Calculated properties

rhombohedral Ga1 In1 O6 Sc1 Ti1 (R3) by hybrid DFT (HSE06) => total magnetic moment per atom 0.10 μB/atom
tetragonal B2 Fe1 W2 (P4/mbm) by WC => total magnetic moment per atom 0.33 μB/atom
tetragonal Ni2 Pt5 Ru1 Ti2 (P4/mmm) by r2SCAN+rVV10 => total magnetic moment per atom 0.28 μB/atom
trigonal Pt4 S3 Se7 V1 (P3m1) by M06-SX => total magnetic moment per atom 0.07 μB/atom
monoclinic Fe2 Mn1 Pd2 Pt1 (P2/m) by DFT (r2SCAN) (remark: not the ground state) => total magnetic moment per atom 1.87 μB/atom
tetragonal Cr2 Pt9 Ti1 (P4/mmm) by DFT (PBEsol) => total magnetic moment per atom 0.46 μB/atom
triclinic C10H2CuF12O4 (P-1), 4 GPa by r2SCAN+D3(BJ)-ATM => total magnetic moment per atom 0.03 μB/atom
CrRuP (Pnma), at 7.5 GPa by hybrid DFT (HSE06) => total magnetic moment per atom 0.00 μB/atom
URhSn5 (P4/mmm) by DFT-LDA => total magnetic moment per atom 0.31 μB/atom
orthorhombic P1 Se1 V1 (Immm), (001) biaxial strain, ε = +1.5% by DFT (r2SCAN) => total magnetic moment per atom 0.27 μB/atom
inverse Heusler Fe2CoGe by WC => total magnetic moment per atom 1.25 μB/atom [lab value: saturation moment per atom = 1.35 μB (polycrystal, 5 K, SQUID magnetometry at 5 T)]
orthorhombic Cr1 N4 Ti1 V2 (Cmmm) by optB88-vdW (remark: doubtful) => total magnetic moment per atom 0.03 μB/atom